{"compound": "ordered In0.5Ga0.5N", "space_group": "P-4m2", "system": "(001) in-plane biaxial strain of +1%, no out-of-plane cell relaxation", "method": "GFN1-xTB (tight binding)", "lowest optical phonon at the zone centre (negative if imaginary) [cm⁻¹]": 104.1}
{"compound": "CdMg3N2I2", "space_group": "Cmm2", "method": "r2SCAN", "remark": "doubtful", "hole mass (harmonic mean over directions) [m_e]": 1.477}
{"compound": "ordered Ga0.2Sc0.8N", "space_group": "R-3m", "method": "PET-OMAD-S (machine-learned potential)", "remark": "without LO-TO splitting", "top optical phonon [cm-1]": 661}
{"compound": "AlPb", "space_group": "R-3m", "method": "PBE", "volume [Å³/atom]": 25.6}
{"compound": "tetragonal perovskite RuSrO3", "space_group": "I4/mcm", "method": "PBEsol", "lattice constant a [Å]": 5.489, "lattice constant c [Å]": 7.911, "density [g/cm³]": 6.597, "mean distance to the nearest neighbour [Å]": 2.086, "shortest distance from Ru to its first shell of neighbours [Å]": 1.973, "longest distance from Ru to its first shell of neighbours [Å]": 1.978, "expt.": "RuSrO3 (orthorhombic, Pnma): density 6.484 g/cm³"}
{"compound": "Pd2Pt3", "space_group": "I4/mmm", "method": "PBE", "density [g/cm³]": 17.13, "mean distance to the nearest neighbour [Å]": 2.793, "lattice constant a [Å]": 2.801, "lattice constant c [Å]": 19.71, "mean distance from the Pt site to its 12 nearest neighbours [Å]": 2.798}
{"compound": "ZrSe2", "system": "2D sheet, uniaxial strain of +1.5% in the sheet plane, transverse to the shortest primitive vector", "method": "GFN1-xTB (tight binding)", "lowest optical phonon at the zone centre (negative if imaginary) [cm⁻¹]": 106.7}
{"compound": "Sn3In2Ag2Au3", "space_group": "C2/m", "method": "PBEsol", "density [g/cm³]": 10.25, "mean distance to the nearest neighbour [Å]": 2.785, "lattice constant a [Å]": 13.64, "lattice constant b [Å]": 4.443, "lattice constant c [Å]": 9.656, "β of the conventional cell [°]": 129.6}
{"compound": "Ga2Al3YN6", "space_group": "P3m1", "system": "-2.4% (0001) biaxial strain", "method": "PBEsol", "volume [Å³/atom]": 9.3}
{"compound": "ordered Ge0.75Si0.25", "space_group": "P-6m2", "method": "LDA", "lowest optical phonon at the zone centre (negative if imaginary) [cm⁻¹]": 50.71}
{"compound": "PbCdPt2Ce2", "space_group": "Cm", "system": "+1.5% (001) biaxial strain", "method": "MACE-MPA-0 (machine-learned potential)", "energy relative to the unstrained cell [meV/atom]": 3.894, "mean in-plane stress, positive in tension [GPa]": 1.633}
{"compound": "MoSTe", "space_group": "R3m", "system": "under 1 GPa pressure", "method": "PET-OMAD-S+D3(BJ) (machine-learned potential)", "volume [Å³/atom]": 18.8}
{"compound": "ordered Ge0.375Si0.625", "space_group": "Amm2", "method": "r2SCAN", "calculated smallest direct gap [eV]": 0.820}
{"compound": "ordered Ta0.5Nb0.5C", "space_group": "P-6", "method": "PBE", "remark": "doubtful: it includes the strain energy of another functional's geometry", "energy of formation [eV/atom]": -0.16}
{"compound": "Ba2H3NO6", "space_group": "P-62m", "system": "-1% uniaxial strain parallel to [0001]", "method": "PBEsol", "lattice constant a [Å]": 6.909, "lattice constant c [Å]": 3.720, "density [g/cm³]": 4.187, "mean distance to the nearest neighbour [Å]": 1.369, "shortest distance from Ba to its first shell of neighbours [Å]": 2.750, "longest distance from Ba to its first shell of neighbours [Å]": 3.037, "expt.": "unstrained Ba2H3NO6 (P-62m): a = 6.907, c = 3.803 Å (150 K, diffraction)"}
{"compound": "ordered Si0.5Ge0.5", "space_group": "P3m1", "system": "under 1 GPa pressure", "method": "HSE06", "calculated band gap [eV]": 1.06, "expt.": "Si0.5Ge0.5 (alloy, amorphous): optical gap 1.45 eV (film, hydrogenated a-Si,Ge:H, about 50 at.% Ge, glow discharge, Tauc plot)"}
{"compound": "MgCd4Se3Te2", "space_group": "R3m", "method": "PBEsol", "remark": "doubtful: the gap is so narrow that the bands may be inverted", "hole mass (harmonic mean over directions) [m_e]": 0.175}
{"compound": "Nb2TaN3", "space_group": "Immm", "system": "under 4 GPa pressure", "method": "PBE", "volume [Å³/atom]": 10.7}
{"compound": "Cs3FeNi2F9", "space_group": "P63/mmc", "method": "PBE+U", "largest spin moment on one atom [μB]": 3.780}
{"compound": "MgGe2SnTe5", "space_group": "P3m1", "method": "LDA", "density of states within about 0.2 eV of the Fermi level [states/eV per atom]": 0.623}
{"compound": "ordered PbS0.5Se0.5", "space_group": "P4/nmm", "method": "rVV10", "calculated band gap [eV]": 0.36, "expt.": "PbS0.5Se0.5 (alloy, Fm-3m): band gap 0.33 eV (300 K)"}
{"compound": "Ga2MgGeN4", "space_group": "Pmm2", "system": "+2% (001) biaxial strain", "method": "PBEsol", "calculated band gap [eV]": 0.92}
{"compound": "KBTe2", "space_group": "Cm", "system": "under 5 GPa pressure", "method": "PBEsol", "volume [Å³/atom]": 25.1}
{"compound": "BAlAsSb", "space_group": "P3m1", "method": "PBEsol", "energy of formation [eV/atom]": 0.37}
{"compound": "IrPdGe", "space_group": "P63/mmc", "system": "under 16 GPa pressure", "method": "SCAN", "density of states within about 0.2 eV of the Fermi level [states/eV per atom]": 0.470}
{"compound": "NbLaO4", "space_group": "P-4m2", "method": "MACE-MPA-0 (machine-learned potential)", "volume [Å³/atom]": 12.8, "expt.": "NbLaO4 (C2/c): volume 13.85 Å³/atom (diffraction)"}
{"compound": "B4As3Sb", "space_group": "Cm", "method": "HSE06@PBE", "calculated band gap [eV]": 1.47}
{"compound": "OsMo3", "space_group": "Pm-3n", "system": "using the Nb3Os cell parameters", "method": "PBE", "mean distance to the nearest neighbour [Å]": 2.653, "mean distance from the Mo site to its 14 nearest neighbours [Å]": 2.995}
{"compound": "Bi2ScFeO6", "space_group": "Cm", "method": "PBE", "mean distance from the Sc site to its 6 nearest neighbours [Å]": 2.162}
{"compound": "A-type La2O3", "method": "PW91", "volume [Å³/atom]": 16.6, "expt.": "La2O3 (Ia-3): volume 18.62 Å³/atom (diffraction)"}
{"compound": "Zn3MgS3Se", "space_group": "R3m", "method": "PBEsol", "lattice constant a [Å]": 3.887, "lattice constant c [Å]": 38.18, "density [g/cm³]": 3.945, "mean distance to the nearest neighbour [Å]": 2.352, "shortest distance from Se to its first shell of neighbours [Å]": 2.411, "longest distance from Se to its first shell of neighbours [Å]": 2.438}
{"compound": "Ga2Hg2Se3Te", "space_group": "P3m1", "method": "PBE+D3(BJ)", "energy of formation [eV/atom]": -0.16}